Compound & Symmetry & System & Functional & Remark & Result & experiment \\
\hline
RuNbK$_2$O$_6$ & Fm$\bar{3}$m, no. 225 & - & LDA & doubtful: it includes the strain energy of another functional's geometry & ΔH$_f$ -2.34 eV/atom & - \\
lead metatantalate & Pmma, no. 51 & - & MACE-MPA-0 (machine-learned potential) & - & minimum optical phonon frequency ω$_{min}$ at the Γ point (imaginary modes negative) -47.47 cm-1 & - \\
ZnCoSc & Imma, no. 74 & - & AM05 & doubtful: it includes the strain energy of another functional's geometry & ΔH$_f$ -0.32 eV/atom & - \\
ordered Ga$_{0.625}$Al$_{0.375}$Se$_{0.875}$S$_{0.125}$ & P3m1, no. 156 & under an applied pressure of 0.5 GPa & HSE06+D3 & doubtful & electron effective mass 0.56 m0 & - \\
PdNi$_2$Zr$_5$ & P$\bar{4}$m2, no. 115 & - & GAM & - & calculated band-gap energy 0.00 eV & - \\
Al$_2$Cr$_3$MoC$_2$ & P3m1, no. 156 & - & HSE06 & - & C$_{33}$ 386.3 GPa; C$_{44}$ 169.4 GPa; VRH Poisson's ratio 0.212; v$_L$ (polycrystal) 8.389 km s⁻¹; S-wave velocity of the polycrystalline material 5.073 km s⁻¹; elastic-constant Debye temperature T$_D$ 744.6 K & - \\
W4Ni3 & P6/mmm & - & PBEsol & - & mean atomic volume 13.3 A^3/atom & - \\
magnesium & I4/mmm, no. 139 & - & MEAM (force field) & doubtful: it relaxed to a cell whose proportions differ from the given one's by over 8% & mean atomic volume 22.8 A^3/atom & Mg (P63/mmc): volume = 23.24 Å³/atom (diffraction) \\
ordered TaPtAl$_{0.5}$In$_{0.5}$ & P$\bar{4}$m2, no. 115 & - & PBEsol & - & calculated band-gap energy 0.74 eV & - \\
Ni6PtPd & Fm-3m & - & PBEsol & - & mean atomic volume 11.6 A^3/atom & - \\
MnPt2Ni4 & C2/m & - & PBEsol & - & net magnetization 0.93 μ_B/atom & - \\
iron arsenide & I4$_1$md, no. 109 & - & PBEsol & - & mean atomic volume 13.6 A^3/atom & FeAs (Pnma): volume = 13.82 Å³/atom (diffraction) \\
Ga$_2$InAuLa & Imm2, no. 44 & - & r2SCAN & - & mean atomic volume 22.2 A^3/atom & - \\
plutonium dodecaboride & Fm$\bar{3}$m, no. 225 & [001] axis strained uniaxially by +3% & LDA & - & D(E) averaged from about 0.4 eV below to about 0.4 eV above E$_F$ 0.301 states/eV per atom; near-E$_F$ spin polarization 34.30 %; largest single-site spin moment (m$_{max}$) 4.211 Bohr magnetons & - \\
strontium aluminum niobate & P4/mmm, no. 123 & [001] axis strained uniaxially by -2% & LDA & - & calculated band-gap energy 0.54 eV & - \\
CdSn$_4$Te$_5$ & I4, no. 79 & - & PET-OMAD-S (machine-learned potential) & without LO-TO splitting & maximum zone-center phonon frequency (no LO-TO splitting) 111 cm-1 & - \\
Se$_2$Br & C2/m, no. 12 & with the lattice vectors of Se$_2$Cl & SevenNet-l3i5+D3(BJ) (machine-learned potential) & - & Hill shear modulus 9.37 GPa; polycrystalline Young's modulus (Hill) 26.80 GPa; VRH Poisson's ratio 0.430 & - \\
Ba5SrTi4O14 & Amm2 & - & PBEsol+U & doubtful & hole effective mass (harmonic mean over directions) 1.284 m0 & - \\
Co$_5$Zr$_4$Mg & P4/mmm, no. 123 & - & PBEsol+DMFT & - & largest long-lived d-shell local moment in the paramagnetic state 0.522 Bohr magnetons; maximum short-time (τ = 0) d-shell moment 1.495 Bohr magnetons; quasiparticle mass renormalization 1.647 & - \\
TiMnCu$_2$S$_4$ & Fmm2, no. 42 & with the lattice vectors of Cu$_2$MnZrS$_4$ & AM05 & - & net magnetization 0.00 μ_B/atom & - \\
IrZrSi & Pnma, no. 62 & - & WC & doubtful: it includes the strain energy of another functional's geometry & ΔH$_f$ -1.16 eV/atom & - \\
Co$_2$Mn & Fd$\bar{3}$m, no. 227 & with the lattice vectors of TiCo$_2$ & PBEsol+SOC & - & net magnetization 2.24 μ_B/atom & - \\
C$_9$H$_5$N & P$\bar{1}$, no. 2 & - & HSE06+D3(BJ) & doubtful & electron effective mass 1.95 m0 & - \\
In$_3$BP$_4$ & Amm2, no. 38 & - & SCAN+rVV10 & - & ΔH$_f$ -0.06 eV/atom & - \\
AuLiRb$_2$H$_6$ & I4/mmm, no. 139 & [100] axis strained uniaxially by -1% & HSE06 & - & mean atomic volume 16.4 A^3/atom & - \\
GaZn$_2$AgS$_4$ & Ama2, no. 40 & - & PBEsol+D3(BJ) & doubtful: it includes the strain energy of another functional's geometry & energy relative to the I$\bar{4}$2m ordering 39.03 meV atom⁻¹ & - \\
Mo$_2$BaO$_4$ & I4$_1$/amd, no. 141 & - & SCAN+rVV10 & doubtful: it includes the strain energy of another functional's geometry & ΔH$_f$ -2.12 eV/atom & - \\
Ni3PO7 & R3m & - & optB88-vdW & not the ground state; doubtful & D(E) averaged from about 0.4 eV below to about 0.4 eV above E$_F$ 0.647 states/eV per atom & - \\
GaMn$_4$Sr$_2$Si$_3$ & Amm2, no. 38 & - & PET-OMat-S (machine-learned potential) & without LO-TO splitting & maximum zone-center phonon frequency (no LO-TO splitting) 360 cm-1 & - \\
orthorhombic neodymium gallate & - & under biaxial strain of +3% in the (001) plane, other dimensions fixed & PBEsol & - & largest single-site spin moment (m$_{max}$) 2.841 Bohr magnetons & unstrained NdGaO3 (Pnma): ordered moment = 1.1 μB (for Nd, powder neutron diffraction) \\
InCo$_6$O$_8$ & Fm$\bar{3}$m, no. 225 & - & PBEsol & - & D(E) averaged from about 0.4 eV below to about 0.4 eV above E$_F$ 1.033 states/eV per atom; near-E$_F$ spin polarization -94.47 %; largest single-site spin moment (m$_{max}$) 1.101 Bohr magnetons & - \\
Ti2Si3 & P-4c2 & - & PBEsol & - & mean atomic volume 16.3 A^3/atom & - \\